TaPt (P4/nmm) was studied in LDA, where its average volume per atom equals 16.2 A^3/atom.

Within HSE06, MoOBr2I2 (C2/m) is found to have an electronic DOS in a window of about ±0.2 eV centered on the Fermi energy of 0.138 states/eV per atom.

ordered In0.25Ga0.75BiS (P1) was studied in HSE06+D3(BJ), where its computed band gap E_g equals 0.72 eV.

Within WC, Ti3Ir2PdAl3 (P-62m) is found to have a computed band gap E_g of 0.00 eV.

Hf2Ti2O (P-3m1) was studied in PBEsol, where its average volume per atom equals 16.1 A^3/atom.

Cs2KNaOI2 (Immm) ((001) plane strained biaxially by -1.2%) was studied in PBEsol (remark: without LO-TO splitting), where its ω_max(Γ) equals 263 cm^-1.

Within PBEsol, ordered Ta0.5Nb0.5Co3 (Fm-3m) ((110) plane strained biaxially by +3%) is found to have an electronic DOS in a window of about ±0.2 eV centered on the Fermi energy of 1.091 states/eV per atom, a strain energy E_s of 33.38 meV atom⁻¹ and a half-trace of the in-plane stress tensor (compression negative) of 14.61 GPa.

Hf2TiC3 (I4/mmm) was studied in PET-OMAD-S (machine-learned potential), where its average volume per atom equals 11.6 A^3/atom.

cadmium diphosphide (Pna21) ((001) plane strained biaxially by -2.4%) was studied in PBEsol (remark: without LO-TO splitting), where its ω_max(Γ) equals 467 cm^-1. As measured, unstrained CdP2 (P43212) has a highest zone-centre phonon of 465.7 cm⁻¹ (single crystal, infrared reflectance).

Within rSCAN, Mg2ZnBN3 (P63/mmc) is found to have an average volume per atom of 12.0 A^3/atom.

Within HISS, Zr6GaSb (Pm-3) is found to have an electronic DOS in a window of about ±0.2 eV centered on the Fermi energy of 0.978 states/eV per atom.

NbMo (Imma) was studied in PBEsol, where its min. optical phonon freq. at Γ (imag. as negative) equals 187.2 cm^-1, its EPC constant λ equals 0.296 and its 300 K electron mean free path equals 14.65 nm.

Within r2SCAN, In4Al2AsBi5 (P3m1) (at the lattice parameters of In4Al2AsSb5) is found to have a min. optical phonon freq. at Γ (imag. as negative) of 15.08 cm^-1.

Pd2In3 (P-3m1) (+2.4% uniaxial strain along [0001]) was studied in HSE06, where its electronic DOS in a window of about ±0.2 eV centered on the Fermi energy equals 0.244 states/eV per atom and its σ (uniaxial, tension positive) equals 2.270 GPa.

molybdenum phosphide (P-6m2) (uniaxial [1-100] strain of +1.6%) was studied in r2SCAN+SOC, where its average volume per atom equals 14.5 A^3/atom. In experiments on unstrained MoP (P-6m2), the volume is 14.35 Å³/atom (diffraction).

HfAu5 (P-62m) was studied in HSE06, where its electronic DOS in a window of about ±0.2 eV centered on the Fermi energy equals 0.440 states/eV per atom.